Simulation summary

ordered PbTe0.5S0.5 (space group R-3m), (0001) plane strained biaxially by -1.5% / DFT-r2SCAN / V/N: 30.1 A^3/atom
Ta2Nb5C7 (space group C2/m) / MACE-MPA-0 (machine-learned potential) / V/N: 11.4 A^3/atom
rock-salt gallium(III) arsenide (space group Fm-3m) / GFN1-xTB (tight binding) / V/N: 19.6 A^3/atom; vs measured: GaAs (F-43m): volume = 22.59 Å³/atom (diffraction)
Pt3NiAl4 (space group R3), +1.2% biaxial strain in the (0001) plane / EAM (force field) / V/N: 14.9 A^3/atom
Al6PAs5 (space group P3m1) / MACE-MPA-0 (machine-learned potential) / V/N: 23.0 A^3/atom
CdZn3S3Se (space group Pm), +0.5% biaxial strain in the (001) plane / DFT-PBEsol / V/N: 21.4 A^3/atom
BaPb3Al2Nb2O12 (space group I4mm) / SevenNet-l3i5 (machine-learned potential) / V/N: 12.9 A^3/atom
Cd2 S2 Se1 Zn1 (space group I-4m2), (001) plane strained biaxially by -0.5% / PET-OMat-S (machine-learned potential) / V/N: 25.1 A^3/atom